First-principles data

When AlInN$_{2}$ (space group R3m) is calculated with PET-OMAD-S (machine-learned potential), the volume per atom is 12.9 Å³ per atom. When hexagonal-diamond Ge is calculated with rev-vdW-DF2, the volume per atom is 24.2 Å³ per atom. As measured, Ge (Fd-3m) has a volume of 22.63 Å³/atom (298 K, diffraction). We ran r²SCAN on K2PbCuCl6 (space group Fm-3m) and found that its volume per atom is 27.5 Å³ per atom. We ran GGA-PBEsol on CGaGeNb (space group R3m) and found that its volume per atom is 16.1 Å³ per atom. We ran EAM (force field) on Pt2NiAg2Cu7 (space group Pmmm) (at 8 GPa) and found that its volume per atom is 12.2 Å³ per atom. We ran PET-OMat-S (machine-learned potential) on BC$_{3}$Mo$_{6}$ (space group Amm2) and found that its volume per atom is 11.2 Å³ per atom. We ran WC on fcc Hf and found that its volume per atom is 21.7 Å³ per atom. In the lab, Hf (P63/mmc) shows a volume of 22.35 Å³/atom (diffraction). We ran LDA on alpha-Fe and found that its volume per atom is 10.4 Å³ per atom. In experiments on it, the volume is 11.73 Å³/atom (diffraction).